Calculated properties

According to r2SCAN, Cu2O(SO4) [Fddd] has a calculated band gap of 1.29 eV. According to r2SCAN, Ni5Al3 intermetallic [Im-3m] has a bulk modulus B of 190 GPa. At the r2SCAN+U level, Ho2V2O7 [Fd-3m] shows a density of 7.31 g/cm^3 and a ΔE vs. competing phases of 41 meV per atom. At the r2SCAN+U level, Sr2NiMoO6 [Fm-3m] shows a cell volume per atom of 12.2 Å3/atom. In the lab, Sr2NiMoO6 (I4/m) shows a volume of 12.16 Å³/atom (diffraction).